Computed values

MgSc2CSn (P4/mmm) was studied in r²SCAN, where its lattice constant a equals 4.547 Å, its cell length c equals 4.373 Å, its ρ_calc equals 4.500 g/cc, its average nearest-neighbor distance equals 2.415 Å and its mean nearest-neighbour (NN) distance of scandium for a coordination number of 2 equals 2.273 Å.

Within MACE-MPA-0 (machine-learned potential), B5N2P2As (I-4m2, No. 119) ([001] axis strained uniaxially by -3%) is found to have a mean atomic volume of 9.7 Å³/atom.

Within HSE06+BSE, Li2GeF6 (P-31m, No. 162) (at the lattice parameters of Li2PbF6) is found to have an electron–hole binding energy of the lowest direct excitonic state of 2.953 eV, an optical gap (lowest bright exciton) of 5.844 eV and a refractive index at λ = 589 nm from the Bethe–Salpeter equation of 1.488.

Within r²SCAN, W3MoRh2 (Fmm2, No. 42) is found to have a DOS near EF (about ±0.2 eV) of 0.896 states/eV per atom, a Drude ħω_p (rms average over x, y and z) of 4.291 eV and an orientation-averaged ρλ product of 9.856 10⁻¹⁶ Ω m².

Ta2ZrC3 (P4/nmm) was studied in r²SCAN (remark: doubtful), where its electrical resistivity at 300 K equals 33.7 μΩ cm.

Within HSE12, vacancy-ordered double perovskite Cs2PtI6 is found to have a theoretical Eg of 1.78 eV. Experiment gives it an optical gap of 1.3 eV (powder, UV-vis-NIR with integrating sphere).

Sr2ScO3Cl (P4/nmm) (+3% uniaxial strain along [110]) was studied in HSE, where its theoretical lowest direct bandgap equals 5.618 eV.

Within r²SCAN, NaLi2MoF6 (R-3, No. 148) ([0001] axis strained uniaxially by -3%) is found to have a mean atomic volume of 11.8 Å³/atom.

Within rev-vdW-DF2, PtPd2Cd (P4/mmm, No. 123) is found to have a bulk modulus K of 164 GPa.

MgAu2Al (P63/mmc) was studied in PET-OMat-S (machine-learned potential), where its polycrystalline shear modulus in the Voigt-Reuss-Hill approximation equals 37.45 GPa, its Young's modulus E in the Hill approximation equals 99.21 GPa, its C11 equals 154.2 GPa, its C12 equals 76.52 GPa, its C13 equals 63.10 GPa and its C33 equals 137.9 GPa.

ZrCuAl2 (Cmcm, No. 63) was studied in MGGAC, where its DOS near EF (about ±0.2 eV) equals 0.611 states/eV per atom.

Gd2MnCo2 (Immm) was studied in HSE (remark: doubtful: it relaxed to a cell whose proportions differ from the given one's by over 8%), where its theoretical Eg equals 0.00 eV.